Calculated properties

At the PBE level, matlockite-type yttrium oxide chloride (+3% biaxial strain in the (110) plane) shows a lattice parameter a of 3.937 Å, a c of 6.959 Å, a crystal density of 4.325 g/cm³, a ⟨d$_{NN}$⟩ of 2.529 Å, a shortest O–X distance (X in the first shell) of 2.260 Å and a longest O bond length in the first coordination shell of 2.260 Å. Experiment gives unstrained YOCl (PbFCl type, P4/nmm) a = 3.903, c = 6.597 Å. At the PBE level, Mo$_{2}$Ru$_{5}$Co (space group No. 38) shows a lattice parameter a of 4.307 Å, a lattice constant b of 5.447 Å, a c of 9.425 Å, a crystal density of 11.36 g/cm³, a ⟨d$_{NN}$⟩ of 2.656 Å and a shortest Ru–X distance (X in the first shell) of 2.639 Å. According to r2SCAN, niobium(IV) oxide (space group No. 141) (+0.5% uniaxial strain along [110]) has a lattice parameter a of 4.016 Å, a c of 8.802 Å, a crystal density of 5.844 g/cm³, a ⟨d$_{NN}$⟩ of 2.009 Å, a shortest O–X distance (X in the first shell) of 2.009 Å and a longest O bond length in the first coordination shell of 2.151 Å. In experiments on unstrained NbO2 (I41/a), the density is 5.9 g/cm³ (single crystal, 293 K). At the PBEsol level, Co$_{2}$Ni$_{3}$Al$_{5}$ (space group No. 65) shows a lattice parameter a of 4.041 Å, a lattice constant b of 20.23 Å, a c of 2.823 Å, a crystal density of 6.171 g/cm³ and a ⟨d$_{NN}$⟩ of 2.454 Å. According to PBE, RbGa$_{3}$ (space group No. 119) (+2.4% biaxial strain in the (100) plane) has a lattice parameter a of 6.449 Å, a c of 15.61 Å, a crystal density of 4.527 g/cm³, a ⟨d$_{NN}$⟩ of 2.877 Å, a shortest Ga–X distance (X in the first shell) of 2.512 Å and a longest Ga bond length in the first coordination shell of 2.926 Å. As measured, unstrained RbGa3 (RbGa3 type, I-4m2) has a = 6.315, c = 15 Å. According to PBEsol, MnCoPdNi (space group No. 25) (+2% biaxial strain in the (010) plane) has a lattice parameter a of 2.682 Å, a lattice constant b of 3.475 Å, a c of 5.303 Å, a crystal density of 9.374 g/cm³, a ⟨d$_{NN}$⟩ of 2.475 Å and a shortest Mn–X distance (X in the first shell) of 2.432 Å. According to PBEsol, chromium monoboride (space group No. 63) (-1.6% biaxial strain in the (001) plane) has a lattice parameter a of 2.846 Å, a lattice constant b of 7.650 Å, a c of 2.921 Å, a crystal density of 6.560 g/cm³, a ⟨d$_{NN}$⟩ of 1.950 Å and a shortest Cr–X distance (X in the first shell) of 2.131 Å. As measured, CrB (Cmcm) has a = 2.972, b = 7.865, c = 2.93 Å (powder, X-ray diffraction, on the paper's own axes). As measured, unstrained CrB (orthorhombic (ξ), Cmcm) has a density of 6.05 g/cm³ (pycnometry). At the PBE level, Cr$_{6}$BC$_{3}$ (space group No. 38) shows a lattice parameter a of 6.929 Å, a lattice constant b of 2.844 Å and a c of 9.208 Å. According to PBE, Ta2NbN3 (space group P-62m) (-1.5% biaxial strain in the (0001) plane) has a lattice parameter a of 5.037 Å, a c of 5.815 Å, a crystal density of 12.91 g/cm³, a ⟨d$_{NN}$⟩ of 2.217 Å, a shortest Ta–X distance (X in the first shell) of 2.214 Å and a longest Ta bond length in the first coordination shell of 2.223 Å. According to PBEsol, Mn$_{2}$NiSi (space group No. 119) (remark: doubtful) has a lattice parameter a of 3.567 Å, a c of 6.795 Å, a crystal density of 7.556 g/cm³ and a ⟨d$_{NN}$⟩ of 2.463 Å. At the rVV10 level, Sn$_{2}$SbBr (space group No. 38) (at 1.5 GPa) shows a lattice parameter a of 4.330 Å, a lattice constant b of 4.462 Å, a c of 12.35 Å, a crystal density of 6.113 g/cm³, a ⟨d$_{NN}$⟩ of 3.037 Å and an average distance from the Sb site to its first coordination shell of 2.933 Å. At the PBEsol level, RuCoSi$_{4}$ (space group No. 166) (at 8 GPa) shows a lattice parameter a of 3.691 Å, a c of 19.97 Å, a crystal density of 5.759 g/cm³, a ⟨d$_{NN}$⟩ of 2.272 Å, a shortest Ru–X distance (X in the first shell) of 2.401 Å and a longest Ru bond length in the first coordination shell of 2.507 Å.